{"formula": "Ba2BiBr", "sg": "R-3m", "xc": "HSE06", "calculated E_gap [eV]": 1.30}
{"formula": "Tl2HgGeSe4", "sg": "I-42m", "xc": "HSE06", "calculated E_gap [eV]": 1.17, "expt.": "band gap = 1.28 eV (tetragonal I-42m, 300 K, optical absorption)"}
{"formula": "K2TiO3 (potassium metatitanate)", "sg": "Cmcm", "xc": "HSE06", "calculated E_gap [eV]": 5.28}
{"formula": "Cs2AgYBr6", "sg": "Fm-3m", "xc": "HSE06", "calculated E_gap [eV]": 4.67}